Benchmark for LiNi6Si6 (P6/mmm)

Volume. Calculations give 11.72 Å³/atom with r²SCAN. Experiment gives 12.03 Å³/atom (diffraction).

Density. Calculations give 5.75 g/cm³ with r²SCAN. In the lab it is 5.5 g/cm³.